Computed values

LiZr2S4 in C2/m (-1.2% biaxial strain in the (100) plane) was studied in MS2, where its calculated band gap equals 0.00 eV.
A sheet of Mo2S3Se was studied in HSE06, where its calculated band gap equals 2.05 eV.
Within PBE, Mo5TiN6 in P-3m1 is found to have a calculated band gap of 0.00 eV.
Within PBE+rVV10L, Cu6TaNbSe8 in P-42m is found to have a calculated band gap of 1.42 eV.
Within revPBE, zirconium nitride fluoride in F-43m is found to have a calculated band gap of 3.13 eV.
Within r2SCAN, La5YO9 in Cm (-2.4% biaxial strain parallel to (010)) is found to have a calculated band gap of 4.20 eV.
Sc2GaAlO6 in Cm was studied in HSE06 (remark: doubtful: the k-points may have missed a band edge, or a crossing of bands), where its calculated band gap equals 4.66 eV.
Within PBE0@PBE, MgZn3O4 in Amm2 (biaxially strained by -3.6% in the (010) plane, cell otherwise fixed) is found to have a calculated band gap of 4.01 eV. When MgZn3O4 (alloy, P63mc) is measured, the band gap is 3.83 eV (film, optical absorption).
Within PBE, PtPdNi2Si4 in Pm (-2.4% biaxial strain parallel to (010)) is found to have a calculated band gap of 0.00 eV.
ScAlO3 in R3c was studied in rSCAN, where its calculated band gap equals 5.20 eV.
cubic barium titanate in Pm-3m was studied in HSE06, where its calculated band gap equals 3.03 eV. In experiments on BaTiO3 (Pm-3m), the band gap is 3.41 eV (thermal gap from high-temperature equilibrium conductivity (above 600 C), conductivity minimum vs PO2).
PbTi2SiO8 in P3m1 was studied in LDA, where its calculated band gap equals 2.16 eV.